Calculations on chalcopyrite CuAlSe2 with GGA-PBE yield a volume of 22.2 Å³/atom. As measured, it has a volume of 21.54 Å³/atom (diffraction).
Calculations on a 2D sheet of trigonal CaH2O2 (space group P-3m1) (layer count 2) with PBEsol+D3(BJ) yield a cleavage energy of 0.70 J/m2.
With PBE+D3(BJ), we obtain for a 2D sheet of monoclinic zirconium selenide (ZrSe3) (space group P21/m) (1 layer thick) a cleavage energy of 0.44 J/m2.
With r²SCAN, we obtain for a neutral missing silicon atom (VSi) (site 10 of 13) in rhombohedral GeSi13 (space group R3m) (42 atoms/cell) (remark: doubtful) a theoretical gap between filled and empty levels of 0.000 eV.
With GGA-PBEsol, we obtain for tantalum substituting for tungsten (TaW) in cubic Nb3W intermetallic (space group Fm-3m) (1 of 8 replaced) (remark: doubtful: it includes the strain energy of another functional's geometry) a substitution energy of 0.16 eV.
With GGA-PBEsol, we obtain for a neutral missing zirconium atom (VZr) in tetragonal ZrGeSb (space group P4/nmm) (24-atom supercell, referenced to the pure elements) a formation energy of 4.09 eV.
With GGA-PBE, we obtain for a neutral missing aluminum atom (VAl) (4-fold site) in tetragonal SrAl4 intermetallic (space group I4/mmm) (25 atoms/cell) a mean outward shift of the defect site's first shell of neighbours of -0.263 Å and a largest shift of a host atom of 0.263 Å.
Calculations on rock-salt ZrN (001) (space group Fm-3m) (film thickness 20.4 Å) with GGA-PBEsol yield a density of states within about 0.2 eV of the Fermi level of 0.345 states/eV per atom.